Calculated properties

## GaLi₂LuS₄ (I4̄)
PBEsol results
K0: 40 GPa

## WLaN₃ (P2₁/m)
PBEsol results
computed lowest direct band-gap energy E_dir: 1.721 eV
experimental value: WLaN3 (R3c): smallest direct gap = 2.2 eV (powder)

## MnK₂Cl₄Br₂ (I4/mmm), biaxially strained by +2.4% in the (001) plane
LDA results
remark: without LO-TO splitting
ω_max(Γ): 364 cm^-1

## AuAsS (Pnma)
PBEsol results
ρ: 7.528 g/cc
mean nearest-neighbor separation: 2.336 Å
cell length a: 11.74 Å
lattice parameter b: 4.031 Å
c lattice constant: 5.666 Å
mean bond length between the Au site and its 4 nearest neighbours: 2.474 Å

## Mg₂Na₂PSb (P4mm)
PBEsol results
ΔEf: -0.54 eV/atom

## TlNa₂KBrCl₃ (Pm)
PBEsol results
⟨ε∞⟩: 3.128
zero-frequency electronic refractive index (directional average): 1.769

## AlClBr₂ (P1)
PET-MAD-S 1.6+D3(BJ) (machine-learned potential) results
cell volume per atom: 25.5 Å³/atom

## Sn3SiO8 (R-3)
HSE06 results
me*: 0.23 mₑ